Calculated properties

Sr3SiO5 (P-43m), on the lattice of Ba3SiO5 | HSE | computed bandgap 4.11 eV
InGa₂AlSb₄ (I4̄) | r2SCAN+rVV10 | computed smallest direct gap 0.664 eV
Au₄Si (I4̄2m) | SOGGA | ρλ figure of merit for c-axis transport 31.11 10⁻¹⁶ Ω m²
O (P4₂/mnm) | HSEsol | largest on-site spin moment 0.828 μ_B
Mg₂CdZnSe₃S (Amm2) | HSE | volume 25.2 Å³/atom
TaIr₇ (Fm3̄m) | SevenNet-0 (machine-learned potential) | volume 14.9 Å³/atom
Zn2CdAl2 (I4/mmm) | DFT-LDA | volume 17.2 Å³/atom
ScGa4N5 (I-4m2), on the lattice of ScAl4N5 | B3PW91 | computed bandgap 3.79 eV
SnPb4Se4Te (R3m) | N12 (remark: doubtful: the gap is so narrow that the bands may be inverted) | directionally averaged hole effective mass (harmonic mean) 0.107 m0
fluorite CdF₂ (Fm3̄m) | HISS | computed bandgap 6.38 eV [expt.: band gap = 7.8 eV (an indirect gap, at an unstated temperature)]
Ag₂Cu₂TiTe₄ (I4̄2m), biaxial ε_∥ = -0.75%, (001) plane | GGA-PBEsol (remark: without LO-TO splitting) | highest optical phonon frequency at Γ 275 cm⁻¹
LaRh2B2O (I4/mmm) | r2SCAN+D3(BJ)-ATM | N(E) within ~0.2 eV of E_F 0.336 states/eV per atom
HgSnSe (Cmme) | DFT-LDA (remark: without LO-TO splitting) | highest optical phonon frequency at Γ 135 cm⁻¹
Mn4Al3Si (P4/mmm), +2.25% biaxial strain in the (001) plane | GGA-PBEsol | N(E) within ~0.2 eV of E_F 0.866 states/eV per atom | spin polarization near E_F -76.08 % | largest on-site spin moment 1.959 μ_B | E_strain 4.185 meV/atom | ⟨σ_∥⟩ (tension positive) 2.604 GPa
SrZnC₂O₆ (R3̄) | HSE | single-crystal elastic constant C13 61.40 GPa | single-crystal elastic constant C33 100.5 GPa | single-crystal elastic constant C44 30.70 GPa | ν_VRH 0.341 | isotropic aggregate V_P 5.888 km s⁻¹ | transverse sound velocity v_t of the polycrystalline aggregate 2.896 km s⁻¹
ordered Ge₀.₂₅Si₀.₇₅ (Cc) | r²SCAN | volume 18.9 Å³/atom
CuNO₃ (R3̄c) | vdW-DF2 | bulk modulus B_0 61 GPa
ordered Hf₀.₅Zr₁.₅Cu (P4mm) | r2SCAN+D3(BJ)-ATM | volume 18.9 Å³/atom
Pd₄Au (Fmmm) | optB88-vdW | N(E) within ~0.4 eV of E_F 1.446 states/eV per atom
Ga₃Al₂N₄P (R3m), biaxial ε_∥ = -0.5%, (101̄0) plane | r²SCAN (remark: without LO-TO splitting) | highest optical phonon frequency at Γ 762 cm⁻¹
InAl3As2Sb2 (R3m) | PET-MAD-S 1.6 (machine-learned potential) | volume 27.5 Å³/atom
TaWV₂P₄ (Fmm2) | PET-OMat-S (machine-learned potential) | volume 14.3 Å³/atom
YLaIrZn (F4̄3m) | r²SCAN | N(E) within ~0.2 eV of E_F 0.501 states/eV per atom | ⟨v_F⟩ 6.029 10⁵ m/s | ħω_p (directional average) 4.707 eV | ⟨ρλ⟩ (orientational average) 13.76 10⁻¹⁶ Ω m²
Mo₃Ru₂Cu₃ (P4̄m2) | PET-OMat-S (machine-learned potential) | bulk modulus B_0 219 GPa